## yttrium gold selenide (Y6AuSe5) (C2/m), (010) facet, slab thickness = 12.1 Å
HSE results
electronic DOS in a window of about ±0.2 eV centered on the Fermi energy: 0.321 states/eV per atom

## TiWPt2Al4 (Pmm2), In substituting for Al (site 2 of 4), 1 in 16
r²SCAN results
electronic DOS in a window of about ±0.4 eV centered on the Fermi energy: 0.502 states/eV per atom

## Mg5Cu4Zn intermetallic (P4/mmm)
WC results
electronic DOS in a window of about ±0.2 eV centered on the Fermi energy: 0.314 states/eV per atom

## Cu2GeS3 (Imm2), point defect Si_Ge, substituted fraction x = 1/5
r²SCAN+D3(BJ)-ATM results
remark: doubtful: it includes the strain energy of another functional's geometry
energy of substitution: -0.81 eV

## BaZrO3 (R-3c), Hf substituting for Zr, 1 in 6
HSE results
theoretical widest gap in the density of states around E_F: 4.764 eV
theoretical E_LUMO − E_HOMO: 4.764 eV
measured: undoped BaZrO3 (cubic perovskite, Pm-3m): band gap = 4.74 eV (UV-visible transmittance)

## HfIrAl2 intermetallic (Cmcm), point defect Ni_Ir, substituted fraction x = 1/8
r²SCAN results
electronic DOS in a window of about ±0.4 eV centered on the Fermi energy: 0.390 states/eV per atom

## Sc5Sb4S (I4/mmm), (110) surface, 11.4 Å film
r²SCAN results
average nearest-neighbor distance: 2.765 angstrom
distance between the top and bottom atomic planes of the slab: 9.136 angstrom
shortest nearest-neighbor distance: 2.532 angstrom

## Nb3MoRu intermetallic (Cmcm), (010) facet, slab thickness = 16.1 Å
r²SCAN results
electronic DOS in a window of about ±0.2 eV centered on the Fermi energy: 0.815 states/eV per atom

## CrRu3 intermetallic (Imm2), (100) facet, slab thickness = 5.3 Å
r²SCAN+rVV10 results
remark: doubtful: a missing or small moment may come from starting with too little spin, or none
electronic DOS in a window of about ±0.2 eV centered on the Fermi energy: 1.246 states/eV per atom

## Ga3AlN3As (Pm)
vdW-DF-C09 results
remark: doubtful: it includes the strain energy of another functional's geometry
ΔH_f: -0.57 eV per atom

## Ru6Pt intermetallic (R-3m), (0001) facet, slab thickness = 15.4 Å
r²SCAN+SOC results
theoretical E_g: 0.00 eV

## BaCuSe2 (P4/nmm)
r²SCAN results
unit-cell parameter a: 4.641 angstrom
length of lattice vector c: 9.510 angstrom
theoretical density: 5.818 g/cm3
average nearest-neighbor distance: 2.648 angstrom
shortest nearest-neighbor distance: 2.406 angstrom